DFT results

## Sr2IrInO6 (C2/m)
MGGAC results
net magnetic moment μ: 0.20 μB/atom

## In5 La4 Se13 (Pbam, No. 55), lattice fixed to that of La₄In₅S₁₃
SevenNet-0 (machine-learned potential) results
compression modulus: 90 GPa

## O6 Pb2 Sn1 Zr1 (P4/mmm, No. 123)
MACE-MPA-0 (machine-learned potential) results
formation energy per atom: -2.02 eV atom⁻¹

## As2 Ga2 N1 Sb1 (Imm2, No. 44)
HSE06 results
density of electronic states g(E) within roughly 0.2 eV on either side of the Fermi level: 0.216 states/eV per atom

## LuCoGaO4 (Cm), at 6 GPa
Hartree-Fock results
net magnetic moment μ: 0.00 μB/atom

## Au6 In5 (C2/m, No. 12), uniaxial strain ∥ [100]: -4.5%
TM results
remark: doubtful: it relaxed to a cell whose proportions differ from the given one's by over 8%
density of electronic states g(E) within roughly 0.4 eV on either side of the Fermi level: 0.312 states/eV per atom
strain energy: 9.780 meV/atom
uniaxial stress (tension positive): -3.358 GPa

## ordered SnS₀.₅Se₀.₅ (P4/mmm, No. 123), lattice fixed to that of Pb₂SSe
WC results
calculated bandgap energy: 0.00 eV

## Cd1 O10 V4 (Amm2, No. 38), uniaxial [001] strain of +1.5%, laterally clamped
PBEsol+DMFT results
largest long-lived d-shell local moment in the paramagnetic state: 1.022 μ_B
maximum short-time (τ = 0) d-shell moment: 1.624 μ_B

## B1 ZnS
LDA results
volume: 15.3 Å³/atom
measured: ZnS (P63mc): volume = 19.81 Å³/atom (diffraction)

## CuZnBi (Cmcm)
r2SCAN+rVV10 results
volume: 20.2 Å³/atom

## Hf2 S5 Se1 Zr1 (P3m1, No. 156)
MN15-L results
absorption edge at α = 10 μm⁻¹: 2.186 eV
reflectance (589 nm): 34.08 %
refractive index at a wavelength of 589 nm: 3.780
extinction coefficient at 589 nm: 0.298
refractive index at a wavelength of 193 nm: 2.432
extinction coefficient at 193 nm: 1.648

## AlGa3AsSb3 (P3m1)
PET-OMat-S (machine-learned potential) results
remark: without LO-TO splitting
highest-frequency Γ mode without LO–TO splitting: 315 1/cm

## Hf3 Pt1 Se7 Te1 (P3m1, No. 156)
TM results
remark: doubtful: it includes the strain energy of another functional's geometry
formation energy per atom: -1.11 eV atom⁻¹

## N1 Sn1 Y3 (Pm3̄m, No. 221)
r²SCAN results
D_calc: 6.032 g/cm3
unit-cell edge length a: 4.791 Å

## C6H9TlF3NO (P21/c)
optPBE-vdW results
calculated bandgap energy: 3.40 eV

## Al3 Hf2 Ru1 (P6₃/mmc, No. 194), uniaxial strain ∥ [112̄0]: +3.6%
PET-OMat-S (machine-learned potential) results
strain energy: 11.96 meV/atom
uniaxial stress (tension positive): 6.121 GPa

## C2H2N2O (Pnma)
GW (G₀W₀@HSE06) results
calculated bandgap energy: 7.97 eV

## Cl2 O2 S1 (Fdd2, No. 43), at a pressure of 4 GPa
ωB97X results
calculated minimum direct band gap: 11.18 eV

## TeSe (P1)
PBEsol results
VRH shear modulus G: 22.83 GPa
VRH-averaged elastic modulus E: 56.41 GPa
polycrystalline Poisson's ratio ν (Hill average): 0.235
longitudinal wave velocity of the polycrystalline aggregate: 3.249 km/s
speed of sound (shear waves, polycrystal): 1.912 km/s
Debye temperature (elastic): 209.1 K

## Cu1 Hf1 Pd1 (I4mm, No. 107), under biaxial strain of -1.5% in the (110) plane
WC results
density of electronic states g(E) within roughly 0.2 eV on either side of the Fermi level: 0.396 states/eV per atom
Fermi-surface average of vF: 4.956 10⁵ m/s

## ordered Ag₂Si₀.₅Ge₀.₅S₃ (P1, No. 1), uniaxial strain ∥ [100]: +1%
PBEsol results
direction-averaged hole mass mh (harmonic mean): 0.436 m_0
strain energy: 0.321 meV/atom
uniaxial stress (tension positive): 0.531 GPa

## Ni4 Rh1 Ta1 (F4̄3m, No. 216), under biaxial strain of -1% in the (111) plane
HSE06 results
density of electronic states g(E) within roughly 0.2 eV on either side of the Fermi level: 0.607 states/eV per atom
strain energy: 3.422 meV/atom
average in-plane stress (tensile positive): -4.727 GPa

## Ge4 Ni2 Ta1 Zr1 (P4mm, No. 99), +1.2% [001]/[100] shear strain
PET-OMat-S (machine-learned potential) results
strain energy: 0.620 meV/atom
shear component of the stress tensor: 1.062 GPa

## Ag1 Lu1 Se2 (P4̄2₁m, No. 113)
PBEsol results
C13: 47.92 GPa
C33: 83.27 GPa
C44: 34.79 GPa
polycrystalline Poisson's ratio ν (Hill average): 0.286
longitudinal wave velocity of the polycrystalline aggregate: 3.572 km/s
speed of sound (shear waves, polycrystal): 1.955 km/s